SrAl2TiO6 [R32] by PBE+U → harmonic mean of the directional hole effective masses 1.387 m₀
Mo3ReS8 [No. 44], under uniaxial strain of +1.2% in the [100] direction by LDA → electronic DOS in a window of about ±0.4 eV centered on the Fermi energy 0.246 states/eV per atom, strain energy 1.406 meV/atom, σ (uniaxial, tension positive) 2.159 GPa
Ti3Nb2CN4 [No. 160], under uniaxial strain of +2% in the [0001] direction by PBEsol → avg. transverse strain ε_T -0.576 %
ordered W0.5Mo0.5O2 [No. 8], at p = 1.5 GPa by PBE+D3(BJ) → static dielectric constant κ 11.2
RbZnCoF6 [Imma] by r2SCAN → net magnetic moment μ 0.00 Bohr magnetons per atom
VSi [No. 65] by PET-OMat-S (machine-learned potential) → formation energy per atom -0.31 eV atom⁻¹
Li2ZnOSe [No. 123], under uniaxial strain of +2.4% in the [100] direction by PBE → computed direct band gap 0.334 eV
trigonal Te [No. 152] by PBE → cell volume per atom 34.7 Å³ per atom; vs experimental value: volume 33.99 Å³/atom (diffraction)
BaAlSiH [P3m1] by GW (G0W0 from PBE) (remark: doubtful: the step to a band edge, which was taken from another method's bands, may not hold here) → computed direct band gap 1.450 eV
GeSi4C4Sn [No. 156] by MACE-MPA-0 (machine-learned potential) (remark: doubtful: it relaxed to a cell whose proportions differ from the given one's by over 8%) → cell volume per atom 13.4 Å³ per atom
Cu2AgF4 [Cmmm] by SevenNet-0 (machine-learned potential) → formation energy per atom -1.16 eV atom⁻¹
KLaTi2O6 [P4/mmm] by PBEsol → cell volume per atom 11.8 Å³ per atom